With PBEsol+U+SOC, we obtain for the strontium iron ruthenium oxide SrFeRuO$_{6}$ (P312, no. 149) a largest atomic spin magnetic moment of 3.301 μ_B and a maximum magnitude of the site-projected orbital moment of 0.026 μ_B. Calculations on F1 O15 Si2 Zr6 (P1, no. 1) (two dopants in close proximity) with r²SCAN+D3(BJ)-ATM yield a largest atomic spin magnetic moment of 0.420 μ_B. With DFT-HSE06, we obtain for the (10$\bar{1}$0) facet of lithium thallium titanium chloride LiTl$_{2}$TiCl$_{6}$ (P$\bar{3}$m1, no. 164) (5.9-Å-thick slab) a largest atomic spin magnetic moment of 0.860 μ_B. With DFT (LDA), we obtain for Cr1 I1 Te2 (C2/m, no. 12) a largest atomic spin magnetic moment of 3.033 μ_B. Calculations on TaTi2O6 (P42/mnm) with mTASK yield a largest atomic spin magnetic moment of 0.451 μ_B. With DFT-PBEsol, we obtain for Sb substituting for Mo (5-fold site) in TlMo2O2Cl7 (P-1) (1 in 8) (remark: doubtful: the result may have an error that comes from the set-up or the analysis) a largest atomic spin magnetic moment of 0.424 μ_B. Calculations on the (10-10) surface of Y2Co3Ge (P63/mmc) (9.0 Å film) with HSE12s (remark: doubtful: the cells may be in different spin or electronic states, so their differences needn't come from the stated change) yield a largest atomic spin magnetic moment of 2.191 μ_B. With DFT-r2SCAN, we obtain for the (110) facet of silver palladium cobalt fluoride Ag$_{2}$PdCoF$_{6}$ (P$\bar{1}$, no. 2) (6.4-Å-thick slab) a largest atomic spin magnetic moment of 3.072 μ_B. With DFT-PBEsol, we obtain for the rubidium chromium fluoride RbCrF$_{6}$ (R$\bar{3}$, no. 148) a largest atomic spin magnetic moment of 0.835 μ_B. With DFT-HSE06, we obtain for the (010) facet of titanium niobium vanadium oxide Ti$_{2}$NbVO$_{8}$ (Imm2, no. 44) (9.8-Å-thick slab) a largest atomic spin magnetic moment of 1.565 μ_B. Calculations on the magnesium chromium telluride MgCr$_{2}$Te$_{4}$ (I4$_{1}$/amd, no. 141) with PBEsol+SOC yield a largest atomic spin magnetic moment of 3.021 μ_B and a maximum magnitude of the site-projected orbital moment of 0.024 μ_B. When Ni2Mo3O8 (P63mc) is measured, the ordered moment is 1.47 μB (hexagonal, polar honeycomb M2Mo3O8 type, single crystal, for Ni, 2 K, single-crystal neutron diffraction). Calculations on Ni2Mo3O8 (P63mc) with DFT-PBEsol yield a largest atomic spin magnetic moment of 1.514 μ_B. Calculations on the yttrium uranium oxide YUO$_{4}$ (I4$_{1}$/amd, no. 141) with HSE12s yield a largest atomic spin magnetic moment of 0.886 μ_B. With WC, we obtain for Sc incorporated on the Hf sublattice (ScHf) in barium hafnium oxide Ba$_{3}$Hf$_{2}$O$_{7}$ (I4/mmm, no. 139) (1/4 substitution) a largest atomic spin magnetic moment of 0.102 μ_B. With DFT-r2SCAN, we obtain for a neutral missing O atom (VO) (site 3 of 8) in Hf1 O8 Si2 Ti1 (Cm, no. 8) (36-atom host supercell) (remark: doubtful: differences from other cells or methods may come from unequal k-meshes, smearings or other settings) a largest atomic spin magnetic moment of 0.843 μ_B. Calculations on Ag substituting for Cu in Mg5CuO6 (C2/m) (1 in 4) with DFT-PBEsol yield a largest atomic spin magnetic moment of 0.591 μ_B. Calculations on Sb incorporated on the Te sublattice (SbTe) in Ca2 Cl2 Te1 (P$\bar{3}$m1, no. 164) (1/6 substitution) with DFT-r2SCAN yield a largest atomic spin magnetic moment of 0.433 μ_B. With WC, we obtain for Al1 Ga2 Mg2 S6 Se2 V1 (Cm, no. 8) a largest atomic spin magnetic moment of 1.628 μ_B and a median optical transition energy of 4.767 eV. Calculations on ferrous sulphate(100) (Pmn2$_{1}$, no. 31) (5.9-Å-thick slab) with DFT-HSE06 (remark: not the ground state; doubtful: the result may have an error that comes from the set-up or the analysis) yield a largest atomic spin magnetic moment of 3.540 μ_B. With SOGGA, we obtain for the (010) surface of TiVO4 (Imm2) (9.4 Å film) a largest atomic spin magnetic moment of 1.086 μ_B. With DFT-HSE06, we obtain for the europium hafnium sulfide EuHfS$_{3}$ (Pnma, no. 62) a largest atomic spin magnetic moment of 6.878 μ_B. With r²SCAN+D3(BJ), we obtain for In incorporated on the Nb sublattice (InNb) in strontium aluminum niobate (Fm$\bar{3}$m, no. 225) (1/4 substitution) a largest atomic spin magnetic moment of 0.156 μ_B. Calculations on the magnesium nickel iridium oxide MgNi$_{2}$IrO$_{6}$ (R3, no. 146) with r²SCAN+rVV10 (remark: doubtful) yield a largest atomic spin magnetic moment of 1.373 μ_B. With r²SCAN+rVV10, we obtain for the (110) facet of CrCu$_{8}$ intermetallic (I4/mmm, no. 139) (10.8-Å-thick slab) (remark: doubtful: the result may have an error that comes from the set-up or the analysis) a largest atomic spin magnetic moment of 3.447 μ_B. Calculations on Cl5 Cs2 Ir1 O1 (Cmcm, no. 63) with DFT-r2SCAN yield a largest atomic spin magnetic moment of 0.880 μ_B. Calculations on the scandium vanadium oxide Sc$_{2}$V$_{2}$O$_{7}$ (C2/m, no. 12) with OFR2 yield a largest atomic spin magnetic moment of 0.985 μ_B. Calculations on the (100) facet of calcium iron iridium phosphide CaFeIrP$_{2}$ (I$\bar{4}$m2, no. 119) (3.9-Å-thick slab) with DFT (LDA) (remark: doubtful: the cells may differ in a second way, such as a distortion that only some of them made, so their differences needn't come from the stated change) yield a largest atomic spin magnetic moment of 1.861 μ_B. Calculations on the (100) facet of lithium thallium manganese bromide Li$_{2}$TlMnBr$_{6}$ (P$\bar{1}$, no. 2) (15.6-Å-thick slab) with DFT (LDA) yield a largest atomic spin magnetic moment of 3.686 μ_B. Measurements on Cu2V2O7 (Fdd2) find an ordered moment of 0.84 μB (for Cu, 5 K, neutron powder diffraction). Calculations on copper(II) pyrovanadate (Fdd2, no. 43) with HISS (remark: not the ground state) yield a largest atomic spin magnetic moment of 0.802 μ_B. As measured, CuCrO2 (R-3m) has an ordered moment of 2.8 μB (single crystal, for Cr, 5 K, neutron diffraction). Calculations on copper(I) chromite (C2/m, no. 12) with r²SCAN-L yield a largest atomic spin magnetic moment of 2.710 μ_B. With DFT-PBEsol, we obtain for the (001) surface of NdAsO4 (I41/a) (8.6 Å film) a largest atomic spin magnetic moment of 2.902 μ_B. With DFT-PBEsol, we obtain for Ca incorporated on the Rb sublattice (CaRb) in rubidium hexafluorohafnate(IV) (P$\bar{3}$m1, no. 164) (1/6 substitution) a largest atomic spin magnetic moment of 0.169 μ_B.